Computed values

Formula & Space group & System & Method & Average volume per atom [Å³/atom] & observed \\
\hline
ordered W₀.₅Mo₀.₅O₃ & #25 & -1% (010) biaxial strain & PET-OMat-S (machine-learned potential) & 14.1 & - \\
InRbS₂ & #122 & under 1.5 GPa pressure & MACE-MPA-0 (machine-learned potential) & 29.8 & InRbS2 (C2/c) at ambient pressure: volume 29.33 Å³/atom (diffraction) \\
Al₂NP & #156 & - & r2SCAN & 14.9 & - \\
Ti₂TaSi₃C₆ & #156 & - & PBEsol & 11.7 & - \\
NiScP & #216 & - & MACE-MPA-0 (machine-learned potential) & 15.0 & - \\
Ni₂Co₅Fe₇ & #10 & +1% (001) biaxial strain & PET-OMat-S (machine-learned potential) & 11.6 & - \\
Mg₄CI₄ & #139 & - & PBEsol & 23.8 & - \\
B2 cobalt monosilicide & - & - & r2SCAN & 10.5 & - \\
NbNaN₂ & #166 & +2% (0001) biaxial strain & r2SCAN & 12.3 & - \\
ordered Mg₀.₅Zn₀.₅S₀.₅Se₀.₅ & #156 & +2% (0001) biaxial strain & PBE & 24.0 & - \\
RhHfGe & #189 & under 2 GPa pressure & PET-OMat-S (machine-learned potential) & 16.4 & - \\
VScSe₂Te₂ & #187 & +2% (0001) biaxial strain & PBE+D3(BJ) & 23.8 & - \\
TaYC₂ & #166 & - & LDA & 12.5 & - \\
ordered Zr₀.₂₅Ti₀.₇₅N & #221 & - & SevenNet-l3i5 (machine-learned potential) & 10.4 & - \\
B2 AgMg & #221 & - & optB88-vdW & 18.2 & volume 18.16 Å³/atom (diffraction) \\
W₂Ti & #65 & +1.5% (001) biaxial strain & MACE-MPA-0 (machine-learned potential) & 16.3 & - \\
Pr2MgSnO6 & P4/mmm & - & PBEsol & 12.4 & - \\
AlFeCo₂ & #225 & - & PBE & 11.6 & - \\
SbGa₄AlN₆ & #156 & - & PBE & 12.5 & - \\
ScAuO₃ & #15 & - & PBE & 13.4 & - \\
Ta₂HfC₂Si & #164 & - & vdW-DF-cx & 13.4 & - \\
PbTiSr₂O₆ & #38 & under 9 GPa pressure & PBE & 13.3 & - \\
lacunar spinel V4GaSe8 & F-43m & - & PBEsol & 19.5 & volume 20.02 Å³/atom (diffraction) \\
InBPAs & P3m1 & -0.8% biaxial strain in the (10-10) plane & LDA & 18.3 & - \\